Task: estimate the HSE result for SnSi7 [No. 25] (at p = 2 GPa) (remark: doubtful: the step to a band edge, which was taken from another method's bands, may not hold here).
Answer: calculated direct band gap 0.916 eV

Q: What does SCAN give for SnGeO4 [No. 13] (under biaxial strain of +2% in the (001) plane, other dimensions fixed) (remark: doubtful)?
A: The hole eff. mass (directional harmonic avg.) is 3.760 mₑ.

Q: What does GGA-PBE give for SnSiO4 [No. 3]?
A: The min. Si–1NN distance is 1.621 Å and the maximum first-shell Si–neighbour separation r_max is 1.653 Å.

Task: estimate the r²SCAN result for Pd2CuSn [No. 187] (using the Au2CuSn cell parameters).
Answer: electronic density of states near the Fermi level (within about 0.2 eV) 0.514 states/eV per atom and average Fermi velocity 5.811 10⁵ m/s

Q: What does PBE+D4 give for Ga3AlN4 [No. 166] (biaxially strained by -0.75% in the (0001) plane)?
A: The calculated direct band gap is 1.451 eV.
Measurements on Ga3AlN4 (alloy, P63mc) find a band gap of 3.95 eV (film, 106 nm, 300 K, spectroscopic ellipsometry).

Task: estimate the LDA result for MgSc [No. 166].
Answer: electronic density of states near the Fermi level (within about 0.4 eV) 1.111 states/eV per atom

Task: estimate the GGA-PBE result for δ-MoN [No. 186] (uniaxially strained by +1% along [0001]).
Answer: mean transverse strain ε_trans -0.299 %

Q: What does GGA-PBE give for InGaBN3 [No. 8]?
A: The conduction-band effective mass is 0.22 mₑ.

Q: What does PET-OMAD-S+D3(BJ) (machine-learned potential) give for HgZnSeTe [No. 160] (uniaxially strained by +2% along [11-20])?
A: The wavenumber of the lowest-lying optical phonon at the Brillouin zone centre (negative if imaginary) is 24.56 1/cm.

Task: estimate the revPBE result for NbW3S8 [No. 187] (remark: doubtful: the average over energy may be far from the value at the Fermi level itself, and can even change the other way).
Answer: electronic density of states near the Fermi level (within about 0.4 eV) 0.186 states/eV per atom

Q: What does LDA give for cubic SrHfO3?
A: The volume per atom is 13.4 Å³ per atom.

Q: What does GGA-PBE give for CaVPd [No. 57]?
A: The lattice constant a is 5.930 Å, the lattice constant b is 8.291 Å and the c-axis lattice parameter is 5.157 Å.

Task: estimate the AM05 result for Hf3Nb3CN5 [No. 99].
Answer: electronic density of states near the Fermi level (within about 0.4 eV) 0.366 states/eV per atom

Task: estimate the AM05 result for ZrV5CN5 [No. 156] (biaxially strained by +1% in the (0001) plane).
Answer: electronic density of states near the Fermi level (within about 0.4 eV) 0.482 states/eV per atom

Task: estimate the LDA result for FeCoPt2B4 [No. 6] (biaxially strained by +1.6% in the (100) plane).
Answer: maximum first-shell B–neighbour separation r_max 2.256 Å and lattice strain perpendicular to the (100) planes -1.353 %

Task: estimate the MS2 result for K4CdP2 [R-3m] (-1.6% uniaxial strain along [11-20]).
Answer: conduction-band effective mass 0.29 mₑ

Task: estimate the LDA result for Fe3NiB2 [No. 42] (shear strain of +3.38% between the [001] and [100] directions).
Answer: magnetization M 0.83 Bohr magnetons per atom

Q: What does GGA-PBEsol give for La2RuGaO6 [No. 123]?
A: The electronic density of states near the Fermi level (within about 0.2 eV) is 0.330 states/eV per atom, the spin polarization near the Fermi level is -17.19 % and the maximum local spin moment is 0.294 μB.

Task: estimate the GGA-PBEsol result for cubic SrTiO3 [No. 221] (uniaxially strained by -1% along [001]).
Answer: volume per atom 11.8 Å³ per atom
Experimentally, unstrained SrTiO3 (Pm-3m) has a volume of 11.91 Å³/atom (diffraction).

Q: What does LDA (VWN) give for SnReSe4 [No. 10]?
A: The electronic density of states near the Fermi level (within about 0.2 eV) is 0.829 states/eV per atom and the maximum local spin moment is 0.002 μB.

Task: estimate the GGA-PBE result for an isolated sheet of MoSe2 (uniaxial ε = -0.5% along the shortest lattice translation).
Answer: wavenumber of the lowest-lying optical phonon at the Brillouin zone centre (negative if imaginary) 162.3 1/cm

Task: estimate the GGA-PBEsol result for Y3GaN4 [Cmmm].
Answer: B0 164 GPa

Q: What does LDA give for GaN [No. 194] (at p = 1.5 GPa)?
A: The volume per atom is 14.2 Å³ per atom.
As measured, GaN (P63mc) at ambient pressure has a volume of 11.52 Å³/atom (diffraction).

Q: What does GGA-PBE give for BaScInSi2 [No. 65] (under biaxial strain of +2.4% in the (001) plane, other dimensions fixed)?
A: The electronic density of states near the Fermi level (within about 0.2 eV) is 0.520 states/eV per atom and the average in-plane stress (tensile positive) is 2.234 GPa.